DFT results

DyCuSn in P63mc / PET-OMat-S (machine-learned potential) / V/N 21.6 Å³ per atom
K2ZrF6 in C2/c / r2SCAN meta-GGA / V/N 14.4 Å³ per atom [measured: volume 14.49 Å³/atom (295 K, diffraction)]
BiISe in Pnma, No. 62 / PET-MAD-S 1.6 (machine-learned potential) / V/N 35.0 Å³ per atom [measured: volume 32.34 Å³/atom (293 K, diffraction)]
Cu2HgSnSe2S2 in Fmm2 / MACE-MPA-0 (machine-learned potential) / V/N 23.7 Å³ per atom